According to SCAN, Ga<sub>3</sub>As<sub>2</sub>Sb (#156) has a computed energy gap of 0.00 eV.
At the r2SCAN level, Ti<sub>3</sub>V<sub>2</sub>N<sub>5</sub> (#166) shows a computed energy gap of 0.00 eV.
At the PBEsol level, Li<sub>2</sub>ThN<sub>2</sub> (#147) (at a pressure of 6 GPa) shows a computed energy gap of 2.07 eV.
At the LDA level, Ta<sub>2</sub>TiCo<sub>9</sub> (#164) shows a computed energy gap of 0.00 eV.
According to HSE06, Y<sub>2</sub>ScGaN<sub>4</sub> (#160) has a computed energy gap of 1.53 eV.
At the LDA level, a freestanding sheet of La<sub>2</sub>GeBr<sub>2</sub> (+1.6% in-plane biaxial strain) shows a computed energy gap of 0.43 eV.
According to r2SCAN, BaPbHf<sub>2</sub>O<sub>6</sub> (#25) has a computed energy gap of 4.06 eV.
According to r2SCAN, Zr<sub>2</sub>Ta<sub>5</sub>C<sub>7</sub> (#12) has a computed energy gap of 0.00 eV.
At the PBE0 level, wurtzite CdTe ((11-20) in-plane biaxial strain of +2%, no out-of-plane cell relaxation) shows a computed energy gap of 1.93 eV. In experiments on CdTe (P63mc), the band gap is 1.47 eV (film, UV-Vis absorption).
At the LDA level, MoCo<sub>2</sub> (#227) ((001) biaxial strain, ε = +2.4%) shows a computed energy gap of 0.00 eV.
At the GLLB-SC level, SnCSi<sub>2</sub>O<sub>8</sub> (#5) shows a computed energy gap of 5.61 eV.
At the HSE06+D3(BJ) level, K<sub>2</sub>SnGeCl<sub>6</sub> (#123) (at a pressure of 6 GPa) shows a computed energy gap of 0.00 eV.
At the r2SCAN level, AuAg<sub>2</sub>Pd<sub>2</sub> (#41) shows a computed energy gap of 0.00 eV.
According to HSE06@PBE, ordered CaSe<sub>0.5</sub>Te<sub>0.5</sub> (#166) ((10-10) biaxial strain, ε = -1%) has a computed energy gap of 2.45 eV.
At the PBE+D3 level, 4H-SiC shows a computed energy gap of 2.41 eV. Experiment gives it a band gap of 3.26 eV (4H, 300 K).
At the SCAN level, rocksalt TiC shows a computed energy gap of 0.00 eV.